Computed values

Na2LiPO4 in Pc was studied in r²SCAN, where its net magnetic moment μ equals 0.00 Bohr magnetons per atom.
Within r2SCAN+rVV10, Na2CuAuBr6 in No. 8 (remark: the magnetic order is undecided) is found to have a net magnetic moment μ of 0.00 Bohr magnetons per atom.
LiYSiO4 in P21/c was studied in r²SCAN, where its net magnetic moment μ equals 0.00 Bohr magnetons per atom.
Ac2NiFeO6 in No. 87 was studied in r2SCAN+U, where its net magnetic moment μ equals 0.60 Bohr magnetons per atom.
FeO(SeO4) in P4/n was studied in r2SCAN+U, where its net magnetic moment μ equals 0.00 Bohr magnetons per atom.
SrLaFe2O6 in No. 148 was studied in r²SCAN, where its net magnetic moment μ equals 0.40 Bohr magnetons per atom.
Cr2Te3 in No. 206 was studied in r²SCAN, where its net magnetic moment μ equals 1.20 Bohr magnetons per atom. In experiments on Cr2Te3 (P-31c), the net moment is 0.8 μB/atom (from magnetisation measurements).
Li14Si5 in No. 160 was studied in GGA-PBE, where its net magnetic moment μ equals 0.00 Bohr magnetons per atom.
Nb2Ir2BeGa2 in No. 122 was studied in GGA-PBE, where its net magnetic moment μ equals 0.00 Bohr magnetons per atom.
CuAuI2 in No. 67 was studied in r2SCAN+D3, where its net magnetic moment μ equals 0.00 Bohr magnetons per atom.
Within r²SCAN, TlThF5 in No. 12 is found to have a net magnetic moment μ of 0.00 Bohr magnetons per atom.
Within r²SCAN, GaThTaO6 in Cm is found to have a net magnetic moment μ of 0.00 Bohr magnetons per atom.